DFT-PBEsol run on TiHfCN in R3m finished: resistivity times mean free path, ρλ (in the basal plane) = 9.809 10⁻¹⁶ Ω m², resistivity times mean free path, ρλ (along c) = 9.243 10⁻¹⁶ Ω m²
DFT-PBE run on GaAs in P63mc, lattice parameters set to GaP values finished: calculated smallest direct gap = 0.894 eV [measured: unstrained GaAs (F-43m): band gap 1.43 eV (bulk)]
r2SCAN+SOC run on YGa2AlN4 in R3m finished: mean electron effective mass = 0.39 electron masses
PET-OMat-S (machine-learned potential) run on SnGe3 in R3m, +3% shear strain between [0001] and [1-100] finished: energy relative to the unstrained cell = 1.915 meV/atom, shear stress = 0.786 GPa
DFT-PBEsol run on SbNbO4 in Pna21, +1% biaxial strain in the (001) plane, other dimensions held finished: calculated band gap = 2.6 eV [measured: unstrained SbNbO4 (Pna21): band gap 3.1 eV (powder, diffuse reflectance)]
DFT-PBEsol run on B4N3P in Cm, -1.5% biaxial strain in the (001) plane (remark: without LO-TO splitting) finished: highest zone-center phonon frequency = 1098 cm⁻¹
MACE-MPA-0 (machine-learned potential) run on PrNi2Sb2 in I4/mmm (remark: not the ground state) finished: volume = 21 Å³ per atom
PET-OMat-S (machine-learned potential) run on CrBr2 in P42/mnm (remark: doubtful: it includes the strain energy of another functional's geometry) finished: formation energy = -0.7 eV per atom [measured: CrBr2 (monoclinic, C2/m): formation enthalpy -72.2 kcal/mol (298 K)]
SevenNet-0 (machine-learned potential) run on Ba2TiPbO6 in P4/mmm (remark: without LO-TO splitting) finished: highest zone-center phonon frequency = 618 cm⁻¹
DFT-PBE run on gamma-Li3AsO4 in Pnma (remark: doubtful) finished: hole mass (harmonic mean over directions) = 3.863 m_e
Tersoff (force field) run on SiGe in P-3m1 (remark: without LO-TO splitting) finished: highest zone-center phonon frequency = 503 cm⁻¹ [measured: Si0.5Ge0.5 (diamond-type random alloy, Fd-3m): highest zone-centre phonon 490 cm⁻¹ (film, 300 K, Raman scattering)]
DFT (LDA) run on Ge2VPS5 in P3m1 (remark: doubtful: it includes the strain energy of another functional's geometry) finished: formation energy = -0.4 eV per atom
DFT-PBEsol run on ScIn2GaN4 in Cm, at 7.5 gigapascals (remark: doubtful) finished: hole mass (harmonic mean over directions) = 1.212 m_e
DFT-PBE run on Al3InAs4 in P-43m (remark: without LO-TO splitting) finished: highest zone-center phonon frequency = 351 cm⁻¹
PET-OMat-S (machine-learned potential) run on Chevrel phase Mo6CaS8, -0.8% strain applied along the [0001] axis finished: volume = 19 Å³ per atom
DFT-PBEsol run on K3Re2OBr10 in I4/mmm, -1% uniaxial strain along [001] (remark: doubtful: the average over energy may be far from the value at the Fermi level itself, and can even change the other way) finished: density of states within about 0.4 eV of the Fermi level = 0.335 states/eV per atom, spin polarisation near the Fermi level = -39.53 %